With GFN1-xTB (tight binding), we obtain for AlGa4NP4 in No. 1 (-2.4% biaxial strain in the (001) plane) a cell volume per atom of 19.5 Å^3/atom.

Calculations on C20H10I8O4 in No. 2 with rVV10 (remark: doubtful) yield an electron effective mass of 2.57 m0.

Calculations on AuCd2SnBi in No. 156 with DFT (PBEsol) yield a formation energy of 0.02 eV per atom.

With hybrid DFT (HSE06), we obtain for HP2-SiS2 a computed bandgap of 3.89 eV.

Calculations on TaWIrCo5 in No. 38 with PET-OMat-S (machine-learned potential) yield a K_0 of 253 GPa.

With DFT (PBEsol), we obtain for Ga3Al3N5P in Pmm2 (-1.5% uniaxial strain along [010], other dimensions held) a density of electronic states g(E) within roughly 0.4 eV on either side of the Fermi level of 0.056 states/eV per atom, an elastic strain energy of 2.495 meV atom⁻¹ and a longitudinal stress in uniaxial tension (+) or compression (−) of -4.414 GPa.

Calculations on TiNbBi in P4/nmm with PET-OMat-S (machine-learned potential) yield a min. optical phonon freq. at Γ (imag. as negative) of 70.12 cm-1.

With DFT (PBEsol), we obtain for a two-dimensional (2D) nanosheet of BiOI (+1.5% biaxial strain in its plane) an E_vac − E_VBM of 6.40 eV.

Calculations on Cr2Au5Si in No. 55 with DFT (PBEsol) (remark: not the ground state) yield a density of electronic states g(E) within roughly 0.4 eV on either side of the Fermi level of 0.450 states/eV per atom, a spin polarization near the Fermi level of -0.98 % and a maximum site-projected spin moment of 3.214 μ_B.

Calculations on C9H14Cl6N2O4 in No. 4 with rVV10 yield a formation energy of -0.46 eV per atom.

Calculations on CdAs2 in No. 98 (+2% biaxial strain in the (110) plane) with hybrid DFT (HSE06) yield a computed bandgap of 0.77 eV. When unstrained CdAs2 (I4122) is measured, the band gap is 1.0 eV (approximate value, crystalline).

With DFT (PBEsol), we obtain for Co3Pt2PdNi6 in No. 25 a formation energy of -0.01 eV per atom.

With rVV10, we obtain for C8Br8O2Te2 in No. 2 (remark: without LO-TO splitting) a maximum zone-center phonon frequency (no LO-TO splitting) of 1570 cm-1.

Calculations on CS2 in No. 136 with optPBE-vdW yield a C11 of 5.22 GPa, a C12 of 5.16 GPa, a C13 of 4.86 GPa, a C33 of 8.01 GPa and a C44 of 2.60 GPa.

With HSE06+D3(BJ), we obtain for Hf4ZrS9Te in No. 156 (-0.5% biaxial strain in the (0001) plane) a density of electronic states g(E) within roughly 0.4 eV on either side of the Fermi level of 0.147 states/eV per atom.

With rev-vdW-DF2, we obtain for In2GeF4 in No. 139 a median energy of optical transitions of 3.726 eV.

Calculations on Fe2Pd2Ni3 in No. 12 (+1.6% biaxial strain in the (001) plane) with DFT (PBEsol) yield a density of electronic states g(E) within roughly 0.2 eV on either side of the Fermi level of 0.994 states/eV per atom, a spin polarization near the Fermi level of -70.93 %, a maximum site-projected spin moment of 2.852 μ_B, an elastic strain energy of 4.860 meV atom⁻¹ and a mean in-plane stress σ_∥ (positive = tensile) of 4.033 GPa.

Calculations on β-SnS in Cmcm (+3% biaxial strain in the (001) plane) with hybrid DFT (HSE06) yield a cell volume per atom of 25.6 Å^3/atom. Measurements on unstrained SnS (Pnma) find a volume of 24.54 Å³/atom (diffraction).

Calculations on Ag13In3 in No. 38 (-1% uniaxial strain along [100]) with DFT (r2SCAN) yield a unit cell dimension a of 8.319 Å, a cell length b of 8.320 Å, a lattice parameter c of 8.372 Å, a D_calc of 10.01 g/cm³, an average nearest-neighbor distance of 2.900 Å and a shortest In–neighbor distance in the first coordination shell of 2.888 Å.

Calculations on Fe3Cu in Pm-3m with DFT (r2SCAN) (remark: doubtful: this method may have relaxed the cell to another structure than the given one) yield a C33 of 196.7 GPa and a C44 of 47.18 GPa.

With MS-B86bl, we obtain for Ca2Au2Ga3Al in No. 8 (+3.6% uniaxial strain along [100]) a density of electronic states g(E) within roughly 0.2 eV on either side of the Fermi level of 0.285 states/eV per atom.

With DFT (r2SCAN), we obtain for Co2NiGe3 in P4/mmm a cell volume per atom of 12.3 Å^3/atom.

Calculations on BaAgCuAs2 in P4/nmm with r2SCAN+rVV10+SOC yield a cell volume per atom of 21.1 Å^3/atom.

Calculations on Ca2CO4 in No. 62 with DFT (r2SCAN) yield a formation energy of -2.53 eV per atom.

Calculations on ordered Rb0.5Na2.5As in No. 71 (+0.5% biaxial strain in the (010) plane) with DFT (PBEsol) yield a cell volume per atom of 31.6 Å^3/atom.

With DFT (r2SCAN), we obtain for Ca4As2HBr in R-3m a cell volume per atom of 25.6 Å^3/atom.

With PBEsol+DMFT, we obtain for MnFe3Co3 in Fmm2 a max. long-lived d moment (PM state) of 2.866 μ_B and a max. d-shell μ_inst of 3.236 μ_B.

With hybrid DFT (HSE06), we obtain for Ca2ScAsO6 in Fm-3m a D_calc of 4.317 g/cm³, an average nearest-neighbor distance of 2.015 Å, a unit cell dimension a of 7.694 Å and an average of the 6 shortest interatomic distances from the As site of 1.810 Å.

With hybrid DFT (HSE06), we obtain for Au6In5 in No. 12 (-1.5% uniaxial strain along [100]) a computed bandgap of 0.00 eV.

Calculations on pyrite-type GeN2 in Pa-3 (+0.5% biaxial strain in the (001) plane) with HSEsol yield a computed bandgap of 3.68 eV.

Calculations on ZnZr4In5 in No. 123 with hybrid DFT (HSE06) yield a cell volume per atom of 21.6 Å^3/atom.

Calculations on Ti5Co3 in No. 123 (at 12 GPa) with DFT (r2SCAN) yield a cell volume per atom of 13.2 Å^3/atom.